Within DFT-r2SCAN, MoNi12Zn3 (P4/mmm) is found to have a states at the Fermi level of 0.61 per eV per atom.
Within DFT-HSE06, monoclinic AuAlSe₂ (C2) is found to have a theoretical band gap of 2.5 eV.
hexagonal Cs₃V₂Br₉ (P6₃/mmc) was studied in DFT-HSE06, where its sizes of the largest moments within atomic spheres (V) equals 1.81 μB.
monoclinic KTl₂VF₆ (P2₁/c) was studied in r2SCAN+U, where its theoretical least direct gap equals 1.83 eV and its theoretical band gap with spin-orbit coupling equals 1.78 eV.
Within DFT-r2SCAN, C15 GdFe2 (Fd-3m) is found to have an electrons per atom (filled shells, Gd 5d) of 2.6, a band centre from the Fermi level (filled shells, Gd 5d) of -1.89 eV, an electrons per atom (filled shells, Gd 4f) of 7.0, a band centre from the Fermi level (filled shells, Gd 4f) of -4.59 eV, an electrons per atom (filled shells, Fe 3d) of 6.7 and a band centre from the Fermi level (filled shells, Fe 3d) of -2.15 eV.
o-HfO₂ (Pca2₁) was studied in DFT-r2SCAN, where its shear modulus equals 119 GPa, its Young's modulus equals 302 GPa, its Poisson ratio equals 0.27, its density equals 10.5 g/cm³, its hydrostatic bulk modulus equals 222 GPa and its universal anisotropy index equals 0.18. When HfO2 (P21/c) is measured, the shear modulus is 109.2 GPa (powder, sonic resonance at room temperature). When HfO2 (PbCl2 type, Pnma) is measured, the bulk modulus is 340 GPa. When HfO2 (monoclinic, P21/c) is measured, the Young's modulus is 246 GPa (ceramic, 298 K). When HfO2 (phase not stated) is measured, the Poisson's ratio is 0.25 (bulk value) and the density is 10.108 g/cm³ (X-ray diffraction).
Within r2SCAN+rVV10, orthorhombic InAl₄Te₇ (Pmn2₁) is found to have an electrons per atom (filled shells, In 5s) of 1.6, a band centre from the valence band top (filled shells, In 5s) of -3.83 eV, an electrons per atom (filled shells, In 5p) of 1.4, an electrons per atom (filled shells, Al 3p) of 1.8, an electrons per atom (filled shells, Te 5s) of 1.7 and a band centre from the valence band top (filled shells, Te 5s) of -10.93 eV.
orthorhombic Sr₂Au₃P (Pmm2) was studied in DFT-r2SCAN, where its colour CIELAB (L*) equals 66, its colour CIELAB (a*) equals 2, its colour CIELAB (b*) equals -5 and its colour CIELAB (C*) equals 5.
Within DFT-r2SCAN, Zr2GaSb (P21/m) is found to have a mean Bader basin volume (Zr) of 16.7 Å³, a mean Bader basin volume (Ga) of 21.5 Å³ and a mean Bader basin volume (Sb) of 28.8 Å³.
PrNiO3 (R-3c) was studied in r2SCAN+U, where its states at the Fermi level equals 0.13 per eV per atom.
rhombohedral Ba₂PdPtCu₆ (R3̄m) was studied in DFT-r2SCAN, where its electrons per atom (filled shells, Ba 5p) equals 6.0, its band centre from the Fermi level (filled shells, Ba 5p) equals -13.94 eV, its electrons per atom (filled shells, Pd 4d) equals 9.6, its band centre from the Fermi level (filled shells, Pd 4d) equals -2.58 eV, its electrons per atom (filled shells, Pt 5d) equals 9.3 and its band centre from the Fermi level (filled shells, Pt 5d) equals -3.24 eV.
trigonal NiIrSn₂ (P3̄m1) was studied in DFT-r2SCAN, where its mean Bader charge (Ni) equals -0.29 e, its mean Bader charge (Ir) equals -1.07 e and its mean Bader charge (Sn) equals 0.68 e.
tetragonal MnFe₂Co (I4/mmm) was studied in DFT-r2SCAN, where its shear modulus equals 85.8 GPa, its Young's modulus equals 217 GPa, its Poisson ratio equals 0.26, its density equals 7.98 g/cm³, its hydrostatic bulk modulus equals 151 GPa and its universal anisotropy index equals 2.3.
Nb6GaSb (Pm-3) was studied in DFT-r2SCAN, where its electrons per atom (filled shells, Sb 5s) equals 1.3, its band centre from the Fermi level (filled shells, Sb 5s) equals -10.68 eV, its electrons per atom (filled shells, Sb 5p) equals 3.3 and its band centre from the Fermi level (filled shells, Sb 5p) equals -4.22 eV.
Within r2SCAN+rVV10, trigonal Tl₄Nb₂O₇ (P3̄m1) is found to have an energy above hull of 47 meV/atom, a cohesive energy of 5.22 eV/atom, a density of 7.22 g/cm³ and a formation energy with spin-orbit coupling of -1.875 eV/atom.
Within DFT-r2SCAN, orthorhombic RuSi (Pnma) is found to have a colour CIELAB (L*) of 73, a colour CIELAB (a*) of 0.00, a colour CIELAB (b*) of -1 and a colour CIELAB (C*) of 1.